Calculated properties

DFT-r2SCAN predicts that ZnZr2Mg2 (No. 139) has a volume of 20.6 Å³ per atom. MACE-MPA-0 (machine-learned potential) predicts that CuNiCo (No. 44) (remark: without LO-TO splitting) has a top optical phonon of 234 cm⁻¹. DFT-HSE06 gives Cu3Ni2Mg (No. 191) a bulk modulus of 118 GPa. DFT-r2SCAN predicts that Sr2BiTaO6 (Fm-3m) has a lowest optical phonon at the zone centre (negative if imaginary) of -204.7 cm⁻¹. MACE-MPA-0 (machine-learned potential) gives chalcostibite CuSbS2 (-1.6% axial strain in the [010] direction) (remark: without LO-TO splitting) a top optical phonon of 303 cm⁻¹. In experiments on CuSbS2 (chalcostibite, Pnma), the highest zone-centre phonon is 335 cm⁻¹ (film, Raman). DFT-HSE06 gives AlAgS2 (No. 115) (lattice parameters set to AgAlSe2 values) a calculated smallest direct gap of 2.234 eV. In the lab, unstrained AlAgS2 (chalcopyrite, I-42d) shows a band gap of 3.13 eV. DFT-PBEsol gives CaO (No. 194) ((0001)-plane biaxial strain: +1.5%) a static permittivity of 15.0. In the lab, unstrained CaO (Fm-3m) shows a static permittivity of 11.8 (ceramic, at 1 MHz). DFT-PBEsol predicts that RuHf2Mg3 (No. 123) has an energy of formation of -0.14 eV per atom. DFT-r2SCAN gives Al2Pd (No. 139) a volume of 14.9 Å³ per atom. DFT (LDA) gives HgPbCd2STe3 (No. 6) a highest zone-centre vibration of the computed cell of 268.9 cm⁻¹. MS1 gives Ge4S7O (No. 1) (remark: doubtful: it includes the strain energy of another functional's geometry) an energy of formation of -0.44 eV per atom. DFT-PBEsol predicts that BeCu2SnSe4 (I-4) has a shear modulus (Hill average) of 29.98 GPa, a Young's modulus (Hill average) of 78.69 GPa, an elastic constant C11 of 95.95 GPa, an elastic constant C12 of 57.59 GPa, an elastic constant C13 of 56.82 GPa and an elastic constant C33 of 94.67 GPa. DFT-HSE06 predicts that SnCdCu2Se3S (No. 8) has a hole mass (harmonic mean over directions) of 0.417 m_e and an energy of mixing from Cu2CdSnSe4 and Cu2CdSnS4 in the I-42m structure of 2.590 meV/atom. DFT-r2SCAN gives Al3PAs2 (No. 36) a hole mass (harmonic mean over directions) of 0.385 m_e. BLYP predicts that NaKRbSb (No. 186) has an energy of formation of -0.52 eV per atom. DFT-r2SCAN gives BiLaO2S (No. 107) an energy of formation of -2.24 eV per atom. r²SCAN+D3(BJ)-ATM gives SnTi2Ca2SiO10 (No. 5) a volume of 12.3 Å³ per atom. DFT-r2SCAN gives BiLaBa2O6 (No. 12) a lowest optical phonon at the zone centre (negative if imaginary) of 56.19 cm⁻¹, a mean electronic relative permittivity of 4.445 and a long-wavelength refractive index (mean over directions) of 2.108. TASK predicts that AlB5N6 (P3m1) has a calculated band gap of 4.65 eV. r²SCAN+D3(BJ)-ATM gives Mo2VTiO6 (No. 146) ((0001)-plane biaxial strain: +2.4%) (remark: doubtful: the cells may be in different spin or electronic states, so their differences needn't come from the stated change) a volume of 10.7 Å³ per atom. DFT-r2SCAN predicts that Al4P2AsSb (No. 25) (at 1.5 gigapascals) has a calculated band gap of 0.76 eV. Stillinger-Weber (force field) predicts that Hg4CdSe2STe2 (No. 8) has a volume of 29.6 Å³ per atom. HSE06+D3(BJ) gives SiTe (No. 36) ((010)-plane biaxial strain: -1%) a calculated band gap of 1.12 eV. When unstrained SiTe (amorphous) is measured, the optical gap is 1.24 eV (mobility edge to mobility edge transition, pump-probe reflectivity). mTASK predicts that LiTaPtZn (F-43m) has a calculated smallest direct gap of 1.609 eV.